DFT results

1. ordered Sb₂Se₀.₅Te₂.₅ (P1, triclinic): SevenNet-0+D3(BJ) (machine-learned potential) Voigt–Reuss–Hill shear modulus 12.20 GPa, Young's modulus E in the Hill approximation 33.54 GPa, Poisson's ratio νH in the Hill approximation 0.374, longitudinal sound speed in the polycrystalline material 3.044 km s⁻¹, vt (polycrystal) 1.365 km s⁻¹, Debye temperature derived from elastic moduli 146.7 K
2. CO₈Si₃ (C2/m, monoclinic): vdW-DF-C09 reciprocal of the direction-averaged inverse hole effective mass 1.413 mₑ
3. InTe (Fm-3m), at 2 GPa: r2SCAN+D3(BJ) volume 28.4 Å^3/atom; vs expt.: InTe (Fm-3m) at ambient pressure: volume = 29.22 Å³/atom (diffraction)
4. O₄TiV (Pc, monoclinic), +1% strain applied along the [001] axis: MACE-MPA-0 (machine-learned potential) strain-induced change in total energy 0.606 meV atom⁻¹, stress along the uniaxial loading direction (positive for tension) 1.880 GPa
5. orthorhombic OsB2 (Pmmn): LDA average DOS within approximately ±0.4 eV of the Fermi level 0.223 states/eV per atom
6. Al₃CuPd₃Pt (P4mm, tetragonal), -1.2% equibiaxial strain in (100): PBE volume 14.3 Å^3/atom
7. Hf3V3Al6C10 (P-3m1): AM05 (remark: doubtful: it includes the strain energy of another functional's geometry) heat of formation -0.36 eV atom⁻¹
8. ilmenite-type GeMgO₃ (R3̄, rhombohedral): HSE06 calculated energy gap 5.82 eV; vs expt.: GeMgO3 (Pbca): optical gap = 5.68 eV (polycrystal, 295 K, diffuse reflectance)
9. AlLa₂O₆Sc (P4/mmm, tetragonal), at 6 GPa: PET-OMAD-S (machine-learned potential) volume 11.7 Å^3/atom
10. VZrC2 (P4/mmm): MACE-MPA-0 (machine-learned potential) heat of formation -0.47 eV atom⁻¹
11. α-Ge₃N₄, +2.4% strain applied along the [0001] axis: PBEsol strain-induced change in total energy 5.722 meV atom⁻¹, stress along the uniaxial loading direction (positive for tension) 6.228 GPa
12. ordered Si₀.₅Sn₀.₅ (P3m1, trigonal): PW91 calculated energy gap 0.29 eV
13. Se₂Si (I4̄2d, tetragonal): HSE06@PBE calculated energy gap 3.35 eV; vs expt.: Se2Si (phase not stated): band gap = 2.4 eV
14. Al₂InN₄Sc (R3m, rhombohedral): PBEsol theoretical density 5.538 g/cm3, average distance from each atom to its closest neighbor 2.134 Å, cell parameter a 3.057 Å, c-axis lattice parameter 29.98 Å, Al-site bond length averaged over the 6 nearest neighbours 2.099 Å
15. Mg₂O₃Zn (P3̄m1, trigonal), +0.75% equibiaxial strain in (0001): PET-OMat-S (machine-learned potential) strain-induced change in total energy 1.160 meV atom⁻¹, mean in-plane stress (negative in compression) 2.516 GPa
16. SrHfSb6 (Cm), at 3 GPa: MACE-MPA-0 (machine-learned potential) volume 26.9 Å^3/atom
17. MoSeTe, sheet, in-plane strain: -1.2%, biaxial: LDA (remark: doubtful) ionisation energy 5.74 eV
18. LiPZn (F4̄3m, cubic), +1% strain along the [001] axis, no transverse cell relaxation: HSE06@PBE calculated direct band gap 2.590 eV
19. BaCaO₆Ti₂ (Pm, monoclinic): r2SCAN (remark: doubtful: it includes the strain energy of another functional's geometry) heat of formation -3.38 eV atom⁻¹
20. half-Heusler BiDyPt: MACE-MPA-0 (machine-learned potential) longitudinal sound speed in the polycrystalline material 3.369 km s⁻¹, vt (polycrystal) 1.699 km s⁻¹, Debye temperature derived from elastic moduli 193.2 K
21. Co3NiGeSi3 (Pm): PBE average DOS within approximately ±0.2 eV of the Fermi level 0.404 states/eV per atom
22. Fe₃MnNi₄ (P2/m, monoclinic), +1.5% equibiaxial strain in (001): PBEsol average DOS within approximately ±0.2 eV of the Fermi level 0.934 states/eV per atom, spin polarization near the Fermi level -1.28 %, largest single-site spin moment (m_max) 2.554 μB, mean in-plane stress (negative in compression) 5.916 GPa
23. SnSe2, sheet, +2.4% uniaxial strain in its plane, at right angles to a shortest lattice vector: PET-OMat-S (machine-learned potential) strain-induced change in total energy 3.898 meV atom⁻¹, uniaxial stress (tension positive) 1.178 N/m
24. LiNbWO6 (R3): HSE06@PBE calculated energy gap 4.55 eV